First-principles data

r²SCAN+D3(BJ)-ATM gives a neutral Ga interstitial in InGa7Se4S4 [Pm] (32-atom cell, from the pure elements) a defect formation energy of 2.16 eV.

vdW-DF2 gives Br$_{2}$HfI$_{4}$Tl$_{2}$ [#12] an energy of formation of -1.27 eV/atom.

HSE gives a (100) surface slab of Au$_{3}$Sn$_{4}$ (about 8 Å thick (on the ordered crystal's own axes), with Bi for the outermost Sn) a theoretical band gap of 0.00 eV.

HSE predicts that the (100) surface of CoMoNi$_{2}$Si$_{5}$ [#119] (3.8 Å film) has a work function of 4.55 eV.

rMS-RPBEl gives the (100) surface of CuMg$_{4}$Rh [#97] (12.6 Å film) a density of states within about 0.2 eV of the Fermi level of 0.437 states/eV per atom.

BEEF-vdW predicts that a neutral zirconium vacancy defect in Ga$_{9}$YZr$_{2}$ [#123] (24-atom cell, from the pure elements) (remark: doubtful: it includes the strain energy of another functional's geometry) has a defect formation energy of 1.78 eV.

r²SCAN gives silver substituting for copper in CuGeZr [#129] (1 in 8) a density of states within about 0.4 eV of the Fermi level of 0.373 states/eV per atom.

r²SCAN predicts that the (001) surface of Hf$_{2}$N$_{3}$Y$_{2}$ [#12] (16.4 Å film) has a mean distance to the nearest neighbour of 2.228 Å, a distance between the film's outermost nuclei of 14.57 Å and a shortest distance between two atoms of 2.045 Å.

SevenNet-0 (machine-learned potential) predicts that a neutral oxygen vacancy defect (site 2 of 4) in BaO$_{8}$P$_{2}$Th [#15] (48-atom cell, from the pure elements) has a defect formation energy of 5.01 eV.

r²SCAN+rVV10 predicts that a neutral cobalt antisite on the indium site (next to 1 Co, 4 Hf, 5 In and 2 Zr) in Co$_{2}$Hf$_{2}$In$_{5}$Zr$_{2}$ [#10] (33-atom cell, from the pure elements) (remark: doubtful: the cells may be in different spin or electronic states, so their differences needn't come from the stated change) has a defect formation energy of 1.44 eV.

LDA predicts that the (100) surface of Ga$_{2}$YZn$_{2}$ [#139] (8.1 Å film) has a density of states within about 0.2 eV of the Fermi level of 0.436 states/eV per atom.

GGA-PBEsol gives AgAl$_{6}$Co$_{6}$Cu$_{2}$ [#69] a density of 6.772 g/cm³, a mean distance to the nearest neighbour of 2.463 Å, a lattice constant a of 3.970 Å, a lattice constant b of 11.92 Å, a lattice constant c of 15.56 Å and a mean distance from Cu to its 14 nearest neighbours of 2.771 Å.

HSE gives GaMg$_{4}$Zn [#123] a theoretical band gap of 0.00 eV.

MACE-MPA-0 (machine-learned potential) predicts that FeMo$_{3}$S$_{4}$ [#2] has a volume of 16.7 Å³/atom. Experiment gives it a volume of 16.79 Å³/atom (diffraction).

GGA-PBEsol gives a (100) surface slab of AlGa$_{3}$Zr$_{3}$ (about 10 Å thick (on the ordered crystal's own axes)) a density of states within about 0.2 eV of the Fermi level of 0.471 states/eV per atom.

PET-OMat-S (machine-learned potential) predicts that BIr$_{6}$Y$_{2}$ [#225] has a volume of 15.6 Å³/atom.

SG4 predicts that Ba$_{2}$LaNbO$_{6}$ [#12] has a theoretical widest gap near the Fermi level of 3.122 eV and a theoretical gap between filled and empty levels of 3.122 eV.

r²SCAN+D3(BJ) gives Pt$_{2}$S$_{6}$Zr [#12] a hole mass (harmonic mean over directions) of 1.880 m_e.

optB86b-vdW predicts that AlCTi$_{2}$ MAX phase has a density of states within about 0.4 eV of the Fermi level of 0.405 states/eV per atom.

vdW-DF-cx predicts that φ-AgIn$_{2}$ [#140] has a density of states within about 0.2 eV of the Fermi level of 0.403 states/eV per atom.

HSEsol gives the (11-20) surface of Au$_{3}$CaZn$_{3}$ [#176] (8.3 Å film) (remark: doubtful: it includes the strain energy of another functional's geometry) a surface energy of 1.04 J/m2.

r²SCAN gives FrMnSb [P4/nmm] a lattice constant a of 4.777 Å and a lattice constant c of 9.455 Å.

r²SCAN+D3(BJ) predicts that a neutral tin vacancy defect (site 4 of 5) in Mg$_{3}$O$_{8}$Sn$_{5}$ [#6] (32-atom cell) has a mean outward shift of the defect site's first shell of neighbours of 0.444 Å and a largest shift of a host atom of 1.659 Å.

HSE12s gives Fe4Al3B2 [P4/mmm] a density of states within about 0.4 eV of the Fermi level of 0.140 states/eV per atom.

optB86b-vdW predicts that the (11-20) surface of LaLi$_{2}$NaP$_{2}$ [#164] (10.7 Å film) has an ionization energy of 3.99 eV.

r²SCAN+D3(BJ)+SOC gives a neutral zinc vacancy defect (14-fold site) in AgRh$_{2}$Zn$_{3}$ [#65] (24-atom cell) a density of states within about 0.4 eV of the Fermi level of 0.320 states/eV per atom.

PET-OMAD-S+D3(BJ) (machine-learned potential) gives a neutral sulfur antisite on the selenium site in Cd$_{3}$S$_{3}$SeZn [#38] (32-atom cell, from the pure elements) a defect formation energy of -0.52 eV.

HSE predicts that the (001) surface of RhBiSe [P213] (6.3 Å film) has an ionization energy of 4.63 eV.

SCAN+rVV10 gives LiCuIn2S4 [I-4] a theoretical widest gap near the Fermi level of 1.101 eV and a theoretical gap between filled and empty levels of 1.101 eV.

LDA gives the (110) surface of C$_{2}$N$_{3}$Zr$_{5}$ [#139] (6.9 Å film) (remark: doubtful) a work function of 3.25 eV.

r²SCAN gives selenium substituting for phosphorus in As$_{5}$P [#39] (1 in 6) (remark: doubtful: it includes the strain energy of another functional's geometry) a substitution energy of 0.55 eV.

GGA-PBEsol predicts that the (110) surface of Al$_{4}$CuNi$_{5}$ [#123] (4.1 Å film) has a work function of 4.79 eV.